| formula | space group | case | method | remark | result | expt. |
|---|---|---|---|---|---|---|
| AlGaO$_{6}$Sc$_{2}$ | R3 | - | MACE-MPA-0 (machine-learned potential) | - | bulk modulus B$_{0}$ 187 GPa | - |
| NiO$_{3}$Ti | R3c | under biaxial strain of -2% in the (0001) plane | rigid-ion Morse (force field) | - | total energy per atom referenced to zero strain 10.72 meV per atom; mean in-plane stress σ$_{∥}$ (positive = tensile) -8.652 GPa | - |
| Sn3PtS8 | R-3m | +0.8% biaxial strain in the (0001) plane | vdW-DF | - | lowest q = 0 optical phonon frequency ν$_{opt}$ (minus sign if imaginary) 65.56 1/cm | - |
| CoNi$_{3}$Si$_{4}$ | R3 | under biaxial strain of -1% in the (0001) plane | DFT (PBE) | - | V/N 11.2 Å³ per atom | - |
| GeSi$_{3}$W$_{2}$ | Pm | under uniaxial strain of -1.5% in the [001] direction | DFT (r2SCAN) | - | V/N 13.7 Å³ per atom | - |
| MoNiO$_{6}$Sr$_{2}$ | Fm$\bar{3}$m | - | DFT (PBEsol) | - | highest spin moment of any atom 1.573 μ_B | MoNiO6Sr2 (I4/m): ordered moment = 1.92 μB (for Ni, 2 K, neutron powder diffraction) |
| O$_{5}$Ta$_{2}$ | Pmm2 | - | TPSS | - | calculated E$_{gap}$ 2.05 eV | O5Ta2 (phase not stated): band gap = 3.9 eV |
| NSTa | P2$_{1}$/c | - | DFT (r2SCAN) | - | ⟨d$_{NN}$⟩ (S site, 3-fold coordination) 2.524 angstrom | - |
| MoS$_{4}$W | P$\bar{6}$m2 | under uniaxial strain of -2% in the [1$\bar{1}$00] direction | PET-MAD-S 1.6+D3(BJ) (machine-learned potential) | - | V/N 17.7 Å³ per atom | - |
| TiMoN2 | Pmm2 | +1% biaxial strain in the (100) plane | DFT (PBEsol) | doubtful | electronic DOS in a window of about ±0.2 eV centered on the Fermi energy 0.090 states/eV per atom | - |
| Si$_{4}$TaW | Cmmm | - | DFT (PBEsol) | doubtful: it includes the strain energy of another functional's geometry | ΔH$_{f}$ -0.47 eV atom⁻¹ | - |
| GeSi9 | I-4m2 | - | DFT (PBE) | - | harmonic average of the effective mass of holes over crystal directions 0.208 m_0 | - |